DFT results

HfZrSiGeO8 (I-4m2) / DFT (PBEsol) / E_f -2.9 eV per atom
tetragonal Cs₂PbClBr₅ (I4mm, #107) / r2SCAN+rVV10 / volume 35 Å3/atom
tetragonal Sc₂Ga (I4/mmm, #139) / DFT (PBEsol) / ρph(300 K) in the ab plane 39.55 μΩ·cm / phonon-limited resistivity along the c axis at 300 K 88.83 μΩ·cm / EPC constant λ 0.379 / electronic mean free path at T = 300 K 3.583 nm
YGaO3 (R32) / DD-RSH-CAM+SOC / calculated Eg 6.3 eV
monoclinic Ge₃SiO₈ (P2/m, #10) / HSE06+BSE / refractive index at 589 nm including excitonic effects 1.955
delafossite CuScO₂ (R3̄m, #166) / PBEsol+SOC / density of electronic states g(E) within roughly 0.2 eV on either side of the Fermi level 0.810 states/eV per atom / max. atomic spin moment ms 0.641 Bohr magnetons / largest magnitude of the atomic orbital moment μL 0.077 Bohr magnetons
tetragonal Zn₂AsBr (I4̄2d, #122) / optPBE-vdW / K0 35 GPa
hexagonal YSi₂ (P6/mmm, #191), uniaxial [11̄00] strain of +2.4% / SCAN+rVV10 / volume 19 Å3/atom [lab value: unstrained YSi2 (P6/mmm): volume 17.71 Å³/atom (diffraction)]
trigonal W₄STe₇ (P3m1, #156) / HISS+SOC (remark: doubtful: the gap is so narrow that the bands may be crossed or inverted) / calculated min. direct gap 0.063 eV
orthorhombic CaLa₂PtAl₃Ge₂ (Amm2, #38) / DFT (PBEsol) / volume 21 Å3/atom
LaInF6 (Fm-3m), +2% biaxial strain in the (001) plane / r2SCAN+D4 / volume 22 Å3/atom
tetragonal FePd₂Pt (P4/mmm, #123) / rVV10 / calculated Eg 0.0 eV
tetragonal Cs₂BiOF₅ (I4mm, #107) / G0W0+BSE / binding energy of the lowest Q = 0 exciton 3.343 eV
tetragonal Hf₂PdSb₃ (P4̄m2, #115) / r2SCAN+SOC / volume 22 Å3/atom
Na2Cu2ZrTe4 (C2/m) / r2SCAN meta-GGA / lowest optical phonon frequency at Γ (imaginary shown as negative) 27.99 cm^-1
orthorhombic Ga₃AlAs₂Sb₂ (Cmm2, #35) / PET-OMAD-S (machine-learned potential) (remark: without LO-TO splitting) / ω_max(Γ) 326 cm^-1